[HSE12] Cr2Co(001) surface (I4/mmm, No. 139), 11.1 Å thick film: work function = 4.88 eV
[HSE06] Ni2CuSb, (110)-oriented film, film thickness ~10 Å: density of states within about 0.2 eV of the Fermi level = 0.359 states/eV per atom
[r2SCAN+D3(BJ)-ATM] ordered Cd0.25Zn0.75Se0.5Te0.5(11-20) surface (P3m1, No. 156), 6.3 Å thick film: surface energy = 0.34 J/m²
[HSE06] TiB (Pnma) (remark: doubtful: it includes the strain energy of another functional's geometry): formation energy = -0.93 eV per atom [lab value: formation enthalpy = -160 kJ/mol, or -0.829 eV/atom (298 K)]
[PBEsol] RuO2 (P42/mnm): volume = 10.3 Å³ per atom [lab value: volume = 10.45 Å³/atom (diffraction)]
[PBEsol] LiMgAs (F-43m): lattice constant a = 6.153 Å, density = 3.027 g/cm³, mean distance to the nearest neighbour = 2.664 Å, mean distance from As to its 8 nearest neighbours = 2.664 Å [lab value: a = 6.21 Å]
[SG4] Nb5Se4 (I4/m), (101) surface, 9.7 Å film: work function = 3.69 eV
[HISS] tin sesquisulfide, neutral tin-on-sulfur antisite (Sn_S) (3-fold site) in a sheet, 30 atoms per supercell (remark: doubtful): calculated widest gap near the Fermi level = 0.636 eV, calculated gap between filled and empty levels = 0.636 eV
[r2SCAN] VPd(100) surface (Pnma, No. 62), 4.6 Å thick film: density of states within about 0.2 eV of the Fermi level = 0.816 states/eV per atom
[LDA] Ba2Pt2Ga3Sn (P1, No. 1): density of states within about 0.4 eV of the Fermi level = 0.509 states/eV per atom
[HSE06] YScAgCu, (110)-oriented film, ≈10 Å thick, Y → Lu substitution at the outermost Y sites: calculated band gap = 0.00 eV
[HSE06] ScTlGeBr6(11-20) surface (P312, No. 149), 7.0 Å thick film: ionization potential = 7.27 eV
[PBEsol] Na3LiCa4Tl4Sn4 (P-43m): volume = 26.4 Å³ per atom
[SevenNet-l3i5 (machine-learned potential)] NiBiTe (P3m1, No. 156): formation energy = -0.16 eV per atom
[HSE06] VNi4Al (C2/m, No. 12): density of states within about 0.4 eV of the Fermi level = 0.504 states/eV per atom
[LDA] Pd4AgZn5 (P4/mmm, No. 123), substitutional platinum on the silver site (Pt_Ag), site fraction 1/4: density of states within about 0.4 eV of the Fermi level = 0.257 states/eV per atom
[r2SCAN] pyrochlore indium germanate, substitutional cobalt on the indium site (Co_In), site fraction 1/8: net spin moment of the cell = 4 μB, largest spin moment on one atom = 2.978 μB
[HISS] TiNi2ZnAl4 (C2/m, No. 12), substitutional manganese on the titanium site (Mn_Ti), site fraction 1/4: density of states within about 0.4 eV of the Fermi level = 0.244 states/eV per atom, spin polarisation near the Fermi level = 7.87 %, net spin moment of the cell = 1.299 μB, largest spin moment on one atom = 3.920 μB
[PBEsol] FePt3Ga(001) surface (C2/c, No. 15), 6.6 Å thick film: surface energy = 1.70 J/m²
[LDA] Al6N2P3As (Cm, No. 8), substitutional gallium on the aluminum site (Ga_Al) (site 6 of 6), site fraction 1/18 (remark: doubtful: it includes the strain energy of another functional's geometry): substitution energy = 0.76 eV
[r2SCAN] gallium antimonide(100) surface (I-4m2, No. 119), 5.5 Å thick film: work function = 4.54 eV [lab value: GaSb (F-43m): work function = 4 eV (single crystal, (100) face, p-type)]
[HSE06] HfTa4Nb2C7 (P-1, No. 2), neutral vacant niobium site (Va_Nb), 28 atoms per supercell: density of states within about 0.4 eV of the Fermi level = 0.202 states/eV per atom
[PBEsol] Pt4Pd5In4 (P-1, No. 2), neutral vacant platinum site (Va_Pt) (site 1 of 2), 26-atom supercell, referenced to the pure elements: formation energy = 1.05 eV
[vdW-DF3-opt1] Zr3IrNi2Zn3 (P-62m): density of states within about 0.4 eV of the Fermi level = 0.749 states/eV per atom
[r2SCAN] BaNbNiAs2 (I-4m2, No. 119): lattice constant a = 4.028 Å, lattice constant c = 13.71 Å
[r2SCAN] SrCuGe(11-20) surface (P-6m2, No. 187), 12.5 Å thick film: work function = 3.51 eV
[MS0] Cu2HgSiS2Te2 (Fmm2, No. 42) (remark: doubtful: it includes the strain energy of another functional's geometry): formation energy = -0.21 eV per atom
[LDA] HfTaS2Se2, substitutional antimony on the hafnium site (Sb_Hf) in a sheet, site fraction 1/6 (remark: doubtful: a missing or small moment may come from starting with too little spin, or none): calculated gap between filled and empty levels = 0.000 eV
[optPBE-vdW] melilite Sr2CoGe2O7, neutral cobalt-on-strontium antisite (Co_Sr), 48-atom supercell, referenced to the pure elements (remark: doubtful: it includes the strain energy of another functional's geometry): formation energy = 6.98 eV
[r2SCAN+D3(BJ)] Li2NbO3 (C2/m, No. 12), substitutional antimony on the niobium site (Sb_Nb), site fraction 1/6: substitution energy = 5.04 eV
[r2SCAN-L] W2Ir5Pt (Amm2, No. 38), neutral vacant platinum site (Va_Pt), 32-atom supercell, referenced to the pure elements (remark: doubtful: it includes the strain energy of another functional's geometry): formation energy = 1.44 eV
[PBEsol+DMFT] MnRhAs(11-20) surface (P63mc, No. 186), 8.1 Å thick film: largest lasting moment of a d shell in the paramagnet = 3.691 μB, largest instantaneous moment of a d shell = 3.816 μB